{"formula": "orthorhombic TaAg intermetallic", "sg": "Cmme", "xc": "PBEsol", "volume [Å³ per atom]": 17.1}
{"formula": "LaAu4In", "sg": "F-43m", "xc": "PET-OMat-S (machine-learned potential)", "volume [Å³ per atom]": 21.8}
{"formula": "tetragonal BaMg₂AuCd intermetallic", "sg": "I4mm", "xc": "HSEsol+SOC", "volume [Å³ per atom]": 26.6}
{"formula": "trigonal Hg₃ZnSe₂Te₂", "sg": "P3m1", "xc": "SCAN", "volume [Å³ per atom]": 30.1}
{"formula": "LaYN2", "sg": "P4/mmm", "case": "3 + 3 superlattice", "xc": "PET-OMat-S (machine-learned potential)", "volume [Å³ per atom]": 16.8}
{"formula": "Ti₂SnC MAX phase", "xc": "PET-OMat-S (machine-learned potential)", "volume [Å³ per atom]": 15.1}
{"formula": "trigonal Rh₂Ag intermetallic", "sg": "P-3m1", "xc": "BLYP", "volume [Å³ per atom]": 16.1}
{"formula": "orthorhombic MoWCo₈Pt₂ intermetallic", "sg": "Pmn2₁", "case": "superlattice with 2/2 periodicity", "xc": "PET-OMat-S (machine-learned potential)", "volume [Å³ per atom]": 12.1}
{"formula": "LiNbO3-type MgTiO₃", "sg": "R3c", "xc": "SevenNet-l3i5 (machine-learned potential)", "volume [Å³ per atom]": 10.5, "measured": "MgTiO3 (R-3): volume 10.25 Å³/atom (diffraction)"}
{"formula": "tetragonal BaCaAu₆Ga₂ intermetallic", "sg": "P4mm", "case": "superlattice with 1/1 periodicity", "xc": "MACE-MPA-0 (machine-learned potential)", "volume [Å³ per atom]": 23.2}
{"formula": "tetragonal CaIrPtGe₂ (calcium iridium platinum germanide)", "sg": "P4/nmm", "xc": "SevenNet-0 (machine-learned potential)", "volume [Å³ per atom]": 18.8}
{"formula": "PtGeTe", "sg": "P213", "xc": "PBEsol", "volume [Å³ per atom]": 20.3}
{"formula": "zircon-type TiSiO₄", "xc": "rigid-ion Morse (force field)", "remark": "doubtful: it relaxed to a cell whose proportions differ from the given one's by over 8%", "volume [Å³ per atom]": 10.2}
{"formula": "tetragonal BaGa₃Si (barium gallium silicide)", "sg": "I4mm", "xc": "r2SCAN", "volume [Å³ per atom]": 21.9}
{"formula": "Mn2CoSn", "sg": "F-43m", "xc": "MACE-MPA-0 (machine-learned potential)", "volume [Å³ per atom]": 13.8}
{"formula": "orthorhombic RuWO₄ (ruthenium tungsten oxide)", "sg": "Cmmm", "case": "superlattice with 1/1 periodicity", "xc": "SCAN", "volume [Å³ per atom]": 10.8}